First-principles data

RbMnF5 (rubidium manganese fluoride) (space group Pmc2_1, #26) by PBE+U -> average volume per atom 16.6 A^3/atom
face-centered cubic palladium, at 2.5 GPa by GFN1-xTB (tight binding) -> average volume per atom 15.6 A^3/atom; vs lab value: Pd (Fm-3m) at ambient pressure: volume 14.71 Å³/atom (diffraction)
Pb3ZrTi2O9 (lead zirconium titanium oxide) (space group P4mm, #99), +3% biaxial strain in the (001) plane by SevenNet-l3i5 (machine-learned potential) -> average volume per atom 14.0 A^3/atom
Mg2Pb (magnesium plumbide) (space group Fm-3m, #225), at 4.5 GPa by DFT-r2SCAN -> average volume per atom 24.2 A^3/atom; vs lab value: Mg2Pb (Fm-3m) at ambient pressure: volume 26.62 Å³/atom (diffraction)
Hf4TaC5 (hafnium tantalum carbide) (space group R-3m, #166) by SevenNet-l3i5 (machine-learned potential) -> average volume per atom 12.3 A^3/atom
Pt3PdGeSi3 (space group Pm, #6), -3% biaxial strain in the (010) plane by PET-OMAD-S (machine-learned potential) -> average volume per atom 14.8 A^3/atom
CdSnHg2Se4 (cadmium tin mercury selenide) (space group Pmmm, #47) by MACE-MPA-0 (machine-learned potential) -> average volume per atom 25.1 A^3/atom
pyrite-type platinum dibismuthide (space group Pa-3, #205) by PET-OMAD-S (machine-learned potential) -> average volume per atom 25.3 A^3/atom; vs lab value: volume 25.08 Å³/atom (diffraction)
PbLa2TiO6 (lead lanthanum titanium oxide) (space group R32, #155), at 6 GPa by DFT (LDA) -> average volume per atom 15.4 A^3/atom
Ni2InSb (nickel indium antimonide) (space group Fm-3m, #225), at 4 GPa by MACE-MPA-0 (machine-learned potential) -> average volume per atom 15.9 A^3/atom
scheelite calcium tungstate, at 6 GPa by DFT-PBE -> average volume per atom 12.6 A^3/atom; vs lab value: CaWO4 (I41/a) at ambient pressure: volume 13.04 Å³/atom (298 K, diffraction)
Li6CuCl8 (lithium copper chloride) (space group Fm-3m, #225) by MACE-MPA-0 (machine-learned potential) -> average volume per atom 18.4 A^3/atom